{"formula": "HfIr2Zn", "sg": "Fm-3m", "xc": "MACE-MPA-0 (machine-learned potential)", "mean atomic volume [Å³ per atom]": 15.6}
{"formula": "YIn3O6", "sg": "R3", "xc": "SevenNet-0 (machine-learned potential)", "mean atomic volume [Å³ per atom]": 13.7}
{"formula": "NaLiS", "sg": "P4/nmm", "xc": "HSE06", "mean atomic volume [Å³ per atom]": 17.5}
{"formula": "CaRbSbI₆", "sg": "No. 149", "xc": "optB86b-vdW", "mean atomic volume [Å³ per atom]": 46.0}
{"formula": "GaAl4PAs4", "sg": "Imm2", "xc": "PET-MAD-S 1.6 (machine-learned potential)", "mean atomic volume [Å³ per atom]": 22.4}
{"formula": "WZn₂CuAs₄", "sg": "No. 121", "xc": "rev-vdW-DF2", "mean atomic volume [Å³ per atom]": 22.9}
{"formula": "FeNb₅", "sg": "No. 123", "case": "biaxially strained by +0.8% in the (001) plane", "xc": "PBEsol", "mean atomic volume [Å³ per atom]": 16.4}
{"formula": "Pb₃Sr₂BaS₆", "sg": "No. 12", "xc": "r2SCAN+SOC", "mean atomic volume [Å³ per atom]": 28.1}
{"formula": "ordered InP₀.₈₇₅As₀.₁₂₅", "sg": "No. 156", "xc": "PET-OMat-S (machine-learned potential)", "mean atomic volume [Å³ per atom]": 26.8}
{"formula": "Ir₃Mo", "sg": "No. 194", "xc": "TPSS", "mean atomic volume [Å³ per atom]": 14.5, "experimental value": "volume = 14.29 Å³/atom (diffraction)"}
{"formula": "InSrB₂O₆", "sg": "No. 148", "xc": "r2SCAN", "mean atomic volume [Å³ per atom]": 12.5}
{"formula": "GeSi₄C", "sg": "No. 44", "xc": "PET-OMat-S (machine-learned potential)", "mean atomic volume [Å³ per atom]": 17.3}
{"formula": "Zn₂CdMg₂Se₅", "sg": "No. 119", "xc": "optB86b-vdW", "mean atomic volume [Å³ per atom]": 25.5}
{"formula": "Ti₃GeN₂", "sg": "No. 194", "xc": "PET-MAD-S 1.6 (machine-learned potential)", "mean atomic volume [Å³ per atom]": 11.6}
{"formula": "InLa₂Ge", "sg": "No. 123", "xc": "r2SCAN", "mean atomic volume [Å³ per atom]": 28.3}
{"formula": "ZnHgCd₂S₄", "sg": "No. 25", "xc": "PET-OMat-S (machine-learned potential)", "mean atomic volume [Å³ per atom]": 24.7}
{"formula": "BiAlO₃", "sg": "No. 12", "xc": "r2SCAN", "mean atomic volume [Å³ per atom]": 12.2}
{"formula": "Ru₃Ta₂La", "sg": "No. 123", "xc": "r2SCAN", "mean atomic volume [Å³ per atom]": 17.9}
{"formula": "In₂S₂Se", "sg": "No. 9", "xc": "HISS+SOC", "mean atomic volume [Å³ per atom]": 28.0}
{"formula": "Zn₂CdMgSe₄", "sg": "No. 121", "xc": "PBEsol", "mean atomic volume [Å³ per atom]": 24.6}
{"formula": "NiAsS₄", "sg": "No. 12", "xc": "LDA", "mean atomic volume [Å³ per atom]": 16.9}
{"formula": "Ag3Cl2At", "sg": "Imm2", "xc": "r2SCAN+SOC", "mean atomic volume [Å³ per atom]": 29.8}
{"formula": "Na2SrSiO4", "sg": "I-42m", "xc": "r2SCAN", "mean atomic volume [Å³ per atom]": 13.1}
{"formula": "Ni₂KSe₂", "sg": "No. 139", "case": "at 12 GPa", "xc": "mBEEF", "mean atomic volume [Å³ per atom]": 16.9, "experimental value": "Ni2KSe2 (I4/mmm) at ambient pressure: volume = 20.49 Å³/atom (300 K, diffraction)"}
{"formula": "Mg₂Na₂AsSb", "sg": "No. 99", "xc": "PET-OMat-S (machine-learned potential)", "mean atomic volume [Å³ per atom]": 25.7}
{"formula": "Ru₄As₆BiP", "sg": "No. 8", "xc": "PET-OMAD-S (machine-learned potential)", "mean atomic volume [Å³ per atom]": 17.1}
{"formula": "ZnRbCsTe", "sg": "No. 216", "xc": "r2SCAN", "mean atomic volume [Å³ per atom]": 42.7}
{"formula": "TaCu5", "sg": "P-62m", "xc": "PET-MAD-S 1.6 (machine-learned potential)", "mean atomic volume [Å³ per atom]": 12.7}
{"formula": "Rb4HClBr2", "sg": "P2/m", "case": "-3% uniaxial strain along [001]", "xc": "r2SCAN+D4", "mean atomic volume [Å³ per atom]": 36.3}
{"formula": "cubic BAs", "sg": "F-43m", "case": "+2% biaxial strain in the (110) plane", "xc": "PET-OMat-S (machine-learned potential)", "mean atomic volume [Å³ per atom]": 14.5, "experimental value": "unstrained BAs (F-43m): volume = 13.63 Å³/atom (diffraction)"}
{"formula": "ordered Sr₀.₂₅Ca₀.₇₅S", "sg": "No. 123", "case": "-1.5% uniaxial strain parallel to [110]", "xc": "PET-OMat-S (machine-learned potential)", "mean atomic volume [Å³ per atom]": 24.3}
{"formula": "Ra2YBiO6", "sg": "C2/m", "xc": "PET-MAD-S 1.6 (machine-learned potential)", "mean atomic volume [Å³ per atom]": 16.6}